Calculated properties

With PBEsol, we obtain for monoclinic Ga3NAsSb (010) in Cm (5.7 Å slab) a surface energy per unit area of 0.59 J/m².
Calculations on tetragonal CoNiCuAl3 in P4mm with PBEsol yield a transverse sound velocity vt of the polycrystalline aggregate of 3.811 km s⁻¹ and an elastic-constant Debye temperature TD of 552.5 K.
With rev-vdW-DF2, we obtain for the (11-20) surface of InGaP2 in P3m1 (4.0 Å film) an ionisation energy of 5.79 eV.
Calculations on trigonal Co5Pd3 in P3m1 with HISS (remark: doubtful: the run may have ended in a false, metastable or unconverged electronic or spin state) yield an electronic DOS in a window of about ±0.2 eV centered on the Fermi energy of 0.318 states/eV per atom, a spin polarisation near the Fermi level of -40.36 % and a highest spin moment of any atom of 2.220 μB.
Calculations on Ti-site Nb in hexagonal Ti3Rh2In3 in P-62m (1-in-9 replacement) with PBEsol yield a ΔE_sub of 0.79 eV.
Calculations on tetragonal Rh4InSn6 in I-42m with PET-MAD-S 1.6 (machine-learned potential) yield a mean atomic volume of 21.1 Å³ per atom.
Calculations on tetragonal AuAg4 (110) in I4/mmm (8.1 Å slab) with r²SCAN+SOC (remark: doubtful: it includes the strain energy of another functional's geometry) yield a surface energy per unit area of 1.06 J/m².
Calculations on the (111) surface of In3Sn in Pm-3m (5.4 Å film) with PET-OMat-S (machine-learned potential) yield a surface energy per unit area of 0.33 J/m².
With GAM, we obtain for a neutral As interstitial in Bi4As3 in R-3m (28-atom cell, Bi-rich) (remark: doubtful: it includes the strain energy of another functional's geometry) a formation energy of 0.67 eV.
Calculations on Hf-site Bi (next to 6 Se) in a sheet of Hf3Zr2S4Se6 (1-in-6 replacement) with LDA yield a workfunction of 6.25 eV.
Calculations on tetragonal Y4Ag3Zn (110) in P4/mmm (7.5 Å slab) with r2SCAN yield a workfunction of 3.37 eV.
Calculations on monoclinic double perovskite Sr2ScNbO6 with HSE06 yield a theoretical minimum direct energy gap of 4.661 eV.
Calculations on tetragonal Fr4OCl2 in I4/mmm with N12 yield an electron effective mass of 0.35 m_0.
With r²SCAN+SOC, we obtain for the (001) surface of ZrPdSb in Pnma (7.9 Å film) a workfunction of 3.69 eV.
Calculations on the (010) surface of TiVO4 in Imm2 (9.4 Å film) with SOGGA (remark: doubtful: it includes the strain energy of another functional's geometry) yield a surface energy per unit area of 0.67 J/m².
Calculations on neutral Mn on the Pd site (next to 2 Fe, 2 Mn, 6 Ni and 2 Pd) in orthorhombic Mn2FePd3Ni6 in Amm2 (24-atom supercell) with r2SCAN yield an electronic DOS in a window of about ±0.4 eV centered on the Fermi energy of 0.510 states/eV per atom, a spin polarisation near the Fermi level of -40.89 %, a total spin magnetic moment of the cell of 35.33 μB and a highest spin moment of any atom of 3.868 μB.
With PBEsol+D3, we obtain for rhombohedral Hg2SiGeO6 in R-3 an electron effective mass of 0.16 m_0.
With HSE06, we obtain for neutral interstitial Ar in orthorhombic Cu2ZnGeS2Se2 in Fmm2 (40-atom supercell) a theoretical maximum gap around the Fermi energy of 1.337 eV and a theoretical HOMO-LUMO energy gap ΔEHL of 1.337 eV. Measurements on Cu2ZnGeS2Se2 (alloy, I-4) find a band gap of 1.69 eV (film, external quantum efficiency edge).
With HSE06, we obtain for Gd2Ge2O7 in P1 a theoretical maximum gap around the Fermi energy of 5.451 eV, a theoretical HOMO-LUMO energy gap ΔEHL of 5.451 eV and a highest spin moment of any atom of 6.941 μB.
With r2SCAN, we obtain for Hf5VAg4 in Cmmm a crystallographic density Dx of 11.83 g cm⁻³, an average nearest-neighbor distance of 2.901 Å, a lattice parameter a of 4.889 Å, a unit cell dimension b of 16.16 Å, a c of 4.886 Å and an average bond length from V to its 8 closest atoms of 2.988 Å.
With PBEsol+SOC, we obtain for scheelite-type GdVO4 a magnetic moment per atom of 1.16 μB per atom.
Calculations on the (0001) surface of Zr3NO in R-3 (15.6 Å film) with HISS yield an electronic DOS in a window of about ±0.2 eV centered on the Fermi energy of 0.353 states/eV per atom.
Calculations on monoclinic YWN3 in C2/m with PBEsol yield a shear modulus (VRH average) of 69.25 GPa, a Young's modulus E in the Hill approximation of 181.8 GPa, a Poisson's ratio νH in the Hill approximation of 0.313, a vL (polycrystal) of 5.860 km s⁻¹ and a transverse sound velocity vt of the polycrystalline aggregate of 3.059 km s⁻¹.
With MGGAC, we obtain for Ge-site Al in tetragonal Hf4SnGe in P4/mcc (25% Al-doped) an electronic DOS in a window of about ±0.4 eV centered on the Fermi energy of 0.436 states/eV per atom.
With r2SCAN, we obtain for monoclinic Hf5Zr3S4 in Cm a mean atomic volume of 19.7 Å³ per atom.
Calculations on monoclinic Hf3ZrPd4Ge4 in Pm with PBEsol yield a shear modulus (VRH average) of 85.26 GPa, a Young's modulus E in the Hill approximation of 219.3 GPa, a Γ-point frequency of the computational cell's topmost phonon branch of 254.4 1/cm, a mixing enthalpy with respect to Pnma ZrPdGe and Pnma HfPdGe of -0.280 meV atom⁻¹, a Poisson's ratio νH in the Hill approximation of 0.286 and a vL (polycrystal) of 5.031 km s⁻¹.
With r²SCAN+rVV10, we obtain for monoclinic Fe4Pt2Pd3 in C2/m a magnetic moment per atom of 1.60 μB per atom.
Calculations on Al-site W in Heusler TiCo2Al (1-in-8 replacement) with r2SCAN yield an electronic DOS in a window of about ±0.4 eV centered on the Fermi energy of 0.355 states/eV per atom, a spin polarisation near the Fermi level of 92.99 %, a total spin magnetic moment of the cell of 11 μB and a highest spin moment of any atom of 1.046 μB.
Calculations on NaCl-type PuAs with LDA yield an electronic DOS in a window of about ±0.4 eV centered on the Fermi energy of 3.158 states/eV per atom, a spin polarisation near the Fermi level of 95.83 % and a highest spin moment of any atom of 4.597 μB. Experimentally, PuAs (Fm-3m) has an ordered moment of 0.75 μB (single crystal, for Pu, neutron diffraction).
Calculations on tetragonal HfZr12Al3 in P4/mmm with rMS-RPBEl yield an electronic DOS in a window of about ±0.4 eV centered on the Fermi energy of 1.048 states/eV per atom.
With HLE17, we obtain for tetragonal CaB2C2 in I4/mcm an electron effective mass of 0.72 m_0.
Calculations on Pb2SnSTe2 in P-3m1 with LDA yield a theoretical HOMO-LUMO energy gap ΔEHL of 0.029 eV.